Computed values

Y2Cu3Al (Cm) / r2SCAN / electronic DOS in a window of about ±0.2 eV centered on the Fermi energy 0.598 states/eV per atom / orientationally averaged unscreened plasma frequency 3.388 eV / orientation-averaged ρλ product 17.55 10⁻¹⁶ Ω m²
Ag4Pt2GaSi (P-6m2), same cell size and shape as Mg4Pt2GaSi / r2SCAN / electronic DOS in a window of about ±0.2 eV centered on the Fermi energy 0.391 states/eV per atom
Ni2Cu3 (R-3m) / TM / electronic DOS in a window of about ±0.2 eV centered on the Fermi energy 0.650 states/eV per atom / spin polarization near E_F -22.72 % / largest atomic spin magnetic moment 0.246 μ_B
PtPdSi4 (P4/mmm), at a pressure of 15 GPa / LDA / electronic DOS in a window of about ±0.2 eV centered on the Fermi energy 0.217 states/eV per atom
Co2FeAl (Fm-3m), -3% biaxial strain in the (001) plane / PBEsol+SOC / electronic DOS in a window of about ±0.2 eV centered on the Fermi energy 0.389 states/eV per atom / largest atomic spin magnetic moment 2.670 μ_B / maximum on-site orbital magnetic moment (absolute value) 0.051 μ_B; vs lab value: CoFe0.5Al0.5 (Pm-3m): ordered moment 2.68 μB (film, 10 nm, for Fe, 300 K, XMCD sum rules)
beta-Ti3Au / OFR2 / electronic DOS in a window of about ±0.2 eV centered on the Fermi energy 0.948 states/eV per atom
Cu2CdGeSeTe3 (Cm), +1.5% biaxial strain in the (001) plane / optB86b-vdW / electronic DOS in a window of about ±0.2 eV centered on the Fermi energy 0.052 states/eV per atom
Heusler Co2MnGa (Fm-3m), +4.5% uniaxial strain along [111] / MS-PBEl / electronic DOS in a window of about ±0.2 eV centered on the Fermi energy 0.618 states/eV per atom / mean Fermi speed 2.257 10⁵ m/s / spin polarization near E_F 46.75 % / largest atomic spin magnetic moment 2.867 μ_B / E(ε) − E(0) 22.59 meV atom⁻¹ / axial stress under uniaxial loading (tensile positive) 13.63 GPa; vs lab value: unstrained Co2MnGa (L21, Fm-3m): ordered moment 3 μB (for Mn)
corundum divanadium trioxide, ε_biax = +2% in the (11-20) plane / r2SCAN / electronic DOS in a window of about ±0.2 eV centered on the Fermi energy 0.427 states/eV per atom / spin polarization near E_F 100 % / largest atomic spin magnetic moment 1.651 μ_B; vs lab value: unstrained V2O3 (R-3c): ordered moment 1.2 μB (for V)
Ti5VNiPd (Pmm2), ε_biax = +3% in the (100) plane / r²SCAN+SOC / electronic DOS in a window of about ±0.2 eV centered on the Fermi energy 1.067 states/eV per atom / E(ε) − E(0) 20.83 meV atom⁻¹ / mean in-plane normal stress in the tension-positive convention 6.952 GPa
TiRh5 (Cmmm), +2% uniaxial strain along [001] / HSE06 / electronic DOS in a window of about ±0.2 eV centered on the Fermi energy 0.658 states/eV per atom / E(ε) − E(0) 4.952 meV atom⁻¹ / axial stress under uniaxial loading (tensile positive) 5.786 GPa
AgCu2AuSn2 (I4mm), +1.8% shear, axes [110] and [001] / HISS+SOC / electronic DOS in a window of about ±0.2 eV centered on the Fermi energy 0.264 states/eV per atom
Pd4InGaAl4 (C2/m), uniaxially strained by -3% along [001], zero transverse strain / optB86b-vdW / electronic DOS in a window of about ±0.2 eV centered on the Fermi energy 0.253 states/eV per atom
VIrO4 (Cmmm), same cell size and shape as RuIrO4 / AM05 / electronic DOS in a window of about ±0.2 eV centered on the Fermi energy 0.635 states/eV per atom / spin polarization near E_F 49.85 % / largest atomic spin magnetic moment 0.816 μ_B
cubic Laves phase TiCo2, +1.8% shear, axes [001] and [110] / r²SCAN+rVV10 / electronic DOS in a window of about ±0.2 eV centered on the Fermi energy 1.340 states/eV per atom
IrAl4 (R-3m) / LDA / electronic DOS in a window of about ±0.2 eV centered on the Fermi energy 0.414 states/eV per atom
MnAu5 (P-62m) / r2SCAN / electronic DOS in a window of about ±0.2 eV centered on the Fermi energy 0.334 states/eV per atom / spin polarization near E_F -19.50 % / largest atomic spin magnetic moment 4.436 μ_B
ZrW2N3 (Cm) / mBEEF / electronic DOS in a window of about ±0.2 eV centered on the Fermi energy 0.315 states/eV per atom
Ti3WAl2 (P-3m1) / r²SCAN+SOC / electronic DOS in a window of about ±0.2 eV centered on the Fermi energy 0.372 states/eV per atom
Au2Pt (Immm), same cell size and shape as Rh2Pt / PBEsol / electronic DOS in a window of about ±0.2 eV centered on the Fermi energy 0.345 states/eV per atom / mean Fermi speed 9.078 10⁵ m/s / orientationally averaged unscreened plasma frequency 7.770 eV / orientation-averaged ρλ product 8.276 10⁻¹⁶ Ω m²
LaAgZn2 (F-43m) / HISS / electronic DOS in a window of about ±0.2 eV centered on the Fermi energy 0.393 states/eV per atom / mean Fermi speed 5.558 10⁵ m/s / G_VRH 6.14 GPa / VRH Young's modulus 17.84 GPa / C11 89.12 GPa / C12 50.93 GPa
LaMnFeGe2 (I-4m2), same cell size and shape as LaMnFeSi2 / PBEsol / electronic DOS in a window of about ±0.2 eV centered on the Fermi energy 0.530 states/eV per atom / spin polarization near E_F 1.92 % / largest atomic spin magnetic moment 2.321 μ_B
BAl3AsSb3 (R3m) / PBEsol / electronic DOS in a window of about ±0.2 eV centered on the Fermi energy 0.030 states/eV per atom
LiIrBi2O6 (R3), ε_biax = -2.4% in the (11-20) plane / mBEEF / electronic DOS in a window of about ±0.2 eV centered on the Fermi energy 0.427 states/eV per atom